Calculated properties

formula, symmetry, case, method, remark, result, experimental value
ordered W₀.₅Mo₀.₅Se₂, -, sheet, HSE06, -, calculated smallest valence-to-conduction band gap at the same k-point 1.962 eV, -
MnFeB₈, "C2/m, monoclinic", -, PBE, -, formation energy per atom -0.20 eV atom⁻¹, -
ordered GaTe₀.₅Se₀.₅, "P-6m2, hexagonal", -, LDA, without LO-TO splitting, ω_max(Γ) 302 cm-1, -
BaCaMgTeO₆, "F-43m, cubic", -, PBEsol, -, ρ 5.601 g/cc; average nearest-neighbor distance 2.117 Å; a 7.960 Å; mean distance d_avg of the 12 nearest atoms from the Ca site 2.815 Å, -
SnGeSi6, P-42m, +2.25% uniaxial strain along [110], GW (G0W0 from PBE), -, calculated smallest valence-to-conduction band gap at the same k-point 0.539 eV, -
HfNbC₂, "P-6m2, hexagonal", at the lattice parameters of TaNbC₂, PBE, -, DOS within ~0.2 eV of EF 0.664 states/eV per atom; mean Fermi speed 3.162 10⁵ m/s, -
Y2CoTiO6, P21/c, -, PBE+U, -, a 7.779 Å; cell parameter along the b axis 5.293 Å; c lattice constant 5.632 Å; β (conventional cell) 90.80 deg, -
ScGaN2, P3m1, +1.5% biaxial strain in the (11-20) plane, PBEsol, -, electron effective mass 0.21 m_0, -
BiVO₃, "R3m, rhombohedral", -, PBE, -, net spin moment 0.40 μB/atom, -
Rb₂PtCl₄, "P4/mmm, tetragonal", "+3% [110] uniaxial strain, lateral dimensions fixed", PBEsol, -, average nearest-neighbor distance 2.609 Å; minimum first-shell distance around Cl 2.306 Å; maximum first-shell bond length around chlorine 2.307 Å, -
Tl₂CdSnTe₄, "I-42m, tetragonal", -, HSE06@PBE, -, calculated smallest valence-to-conduction band gap at the same k-point 1.024 eV, -
Sr₂NiWS₆, "Fm-3m, cubic", -, PET-OMat-S (machine-learned potential), -, Voigt–Reuss–Hill shear modulus 12.02 GPa; modulus of elasticity (Hill average) 34.08 GPa; C11 78.06 GPa; C12 65.02 GPa; C44 18.08 GPa, -
C54-TiSi₂, -, -, PET-OMAD-S (machine-learned potential), -, volume 13.8 A^3/atom, volume = 14.14 Å³/atom (diffraction)
Ti₂TaNbAl₁₂, "Pmmm, orthorhombic", uniaxially strained by +1% along [100], PBEsol, -, volume 15.7 A^3/atom, -
TaNbCN, "Pmm2, orthorhombic", uniaxially strained by +1% along [010], PET-OMat-S (machine-learned potential), -, volume 11.4 A^3/atom, -
LiBeAs, "P4/nmm, tetragonal", -, WC, -, C33 114.6 GPa; C44 37.02 GPa; Poisson's ratio (Voigt–Reuss–Hill average) 0.243; polycrystalline P-wave velocity 5.703 km s⁻¹; aggregate shear-wave velocity VS 3.321 km s⁻¹; Debye temperature from elastic wave velocities 452.5 K, -
BaSc₂Si₂O₈, "P-3, trigonal", -, PBEsol, -, ρ 3.196 g/cc; average nearest-neighbor distance 1.764 Å; a 5.489 Å; c lattice constant 8.192 Å; mean distance d_avg of the 4 nearest atoms from the Sc site 1.968 Å, -
Ir4CoCu4Al7, Cmm2, -, MACE-MPA-0 (machine-learned potential), without LO-TO splitting, ω_max(Γ) 455 cm-1, -
NaAg₄Br₅, "C2/m, monoclinic", "biaxial ε∥ = +1.6%, (001) plane", WC, -, "elastic strain energy 1.163 meV per atom; average in-plane normal stress (+ tensile, − compressive) 0.507 GPa", -
AlSb, "Cm, monoclinic", P1 starting geometry, r²SCAN, -, calculated bandgap 0.00 eV, AlSb (F-43m): band gap = 1.6 eV
Pd, Fm-3m, at 1.5 GPa, PBEsol, -, calculated bandgap 0.00 eV, "Pd (Fm-3m) at ambient pressure: band gap = 0 eV (a metal, no gap)"
Cu₂CN₂, "I4/mmm, tetragonal", -, PBEsol, -, a 3.569 Å; c lattice constant 9.339 Å; ρ 4.666 g/cc; average nearest-neighbor distance 1.582 Å; minimum first-shell distance around N 1.242 Å; maximum first-shell bond length around nitrogen 1.242 Å, -
CoNi₃B₂, "Fmm2, orthorhombic", -, PBE, -, DOS within ~0.2 eV of EF 0.703 states/eV per atom; DOS spin polarization near EF -15.67 %; highest spin magnetic moment among all atomic sites 0.817 Bohr magnetons, -
FePt₂Ni, "P4/mmm, tetragonal", "+2% [001] uniaxial strain, lateral dimensions fixed", revPBE, -, DOS within ~0.2 eV of EF 0.792 states/eV per atom; mean Fermi speed 3.687 10⁵ m/s; DOS spin polarization near EF -54.01 %; highest spin magnetic moment among all atomic sites 3.217 Bohr magnetons, -